Benchmark for La2Zn5Pb (Cmcm)

Volume
- calculated, r2SCAN meta-GGA: 21.94 Å³/atom
- measured: 21.98 Å³/atom (200 K, diffraction)